DFT results

Q: What does PBEsol give for rhombohedral Y4SeO2 (space group R-3m)?
A: The volume is 18.9 Å³ per atom.

Q: What does PET-OMat-S (machine-learned potential) give for cubic BaFeO3 (space group Pm-3m) (+2.4% uniaxial strain along [111])?
A: The volume is 13.3 Å³ per atom.
Experimentally, unstrained BaFeO3 (R3m) has a volume of 13.08 Å³/atom (293 K, diffraction).

Q: What does SevenNet-l3i5 (machine-learned potential) give for orthorhombic MoPt2 (space group Immm) ((010)-plane biaxial strain: -1%)?
A: The volume is 15.4 Å³ per atom.
In experiments on unstrained MoPt2 (Immm), the volume is 14.77 Å³/atom (diffraction).

Q: What does PBEsol give for tetragonal FeNi2Al3 (space group P4/mmm)?
A: The volume is 11.6 Å³ per atom.

Q: What does r²SCAN give for monoclinic ScLu5N6 (space group C2/m)?
A: The volume is 13.0 Å³ per atom.

Task: estimate the PBEsol result for orthorhombic CoNiZnO4 (space group Imma).
Answer: volume 9.5 Å³ per atom

Q: What does r²SCAN give for orthorhombic Hf5Co (space group Cmmm)?
A: The volume is 20.0 Å³ per atom.

Task: estimate the MEAM (force field) result for Ti3Ni4 (space group R-3).
Answer: volume 13.2 Å³ per atom
When it is measured, the volume is 13.03 Å³/atom (293 K, diffraction).

Q: What does SevenNet-0 (machine-learned potential) give for monoclinic Ca3In2Ge4 (space group C2/m)?
A: The volume is 24.9 Å³ per atom.

Task: estimate the r²SCAN result for tetragonal ZnPbTe2 (space group P4/mmm).
Answer: volume 29.6 Å³ per atom

Task: estimate the WC result for monoclinic Ge7Se6Te (space group C2/m) (P = 1.5 GPa).
Answer: volume 22.5 Å³ per atom

Task: estimate the EAM (force field) result for tetragonal TiTa2Mo (space group P4/mmm).
Answer: volume 17.2 Å³ per atom

Task: estimate the MACE-MPA-0 (machine-learned potential) result for tetragonal In2CS (space group I-42d) (+1.5% strain applied along the [110] axis).
Answer: volume 20.9 Å³ per atom

Task: estimate the r²SCAN result for tetragonal PbMoF6 (space group I4/m).
Answer: volume 20.5 Å³ per atom

Q: What does PET-OMat-S (machine-learned potential) give for FeMn3Ni3 (space group R3m)?
A: The volume is 10.7 Å³ per atom.

Task: estimate the PBEsol result for Co5Al7 (space group Amm2).
Answer: volume 12.5 Å³ per atom